Sn3Si2Ge (No. 44), -1.5% biaxial strain in the (001) plane
functional: PBE0-1/3
calculated minimum direct band gap: 2.231 eV
ΔE vs. the undeformed cell: 4.683 meV per atom
half-trace of the in-plane stress tensor (compression negative): -1.873 GPa

wurtz-stannite Ag2ZnSiS4, -1% biaxial strain in the (001) plane
functional: GGA-PBEsol
calculated minimum direct band gap: 1.346 eV
measured: unstrained Ag2ZnSiS4 (monoclinic, Pc): band gap = 3.28 eV (direct)

Al3BP3As (No. 25), +1.5% biaxial strain in the (001) plane
functional: mBEEF
calculated minimum direct band gap: 1.308 eV

ordered Ga0.125Al0.875P (No. 156)
functional: r2SCAN0
calculated minimum direct band gap: 3.789 eV

Ba3In2WO9 (P-3m1)
functional: HSE
calculated minimum direct band gap: 3.893 eV

ordered Hf0.5Ti1.5SnC3 (No. 156)
functional: GGA-PBEsol
calculated minimum direct band gap: 1.023 eV

RbCu2VS4 (No. 40), +6.75% shear strain between [100] and [010]
functional: HSE
calculated minimum direct band gap: 2.265 eV
ΔE vs. the undeformed cell: 2.057 meV per atom
shear component of the stress tensor: 0.422 GPa
measured: unstrained RbCu2VS4 (Ama2): band gap = 1.45 eV (optical measurement)

2H-tin disulfide, +0.8% biaxial strain in the (10-10) plane
functional: r2SCAN+D3(BJ)
calculated minimum direct band gap: 2.221 eV
measured: unstrained SnS2 (P-3m1): smallest direct gap = 2.88 eV (optical measurement)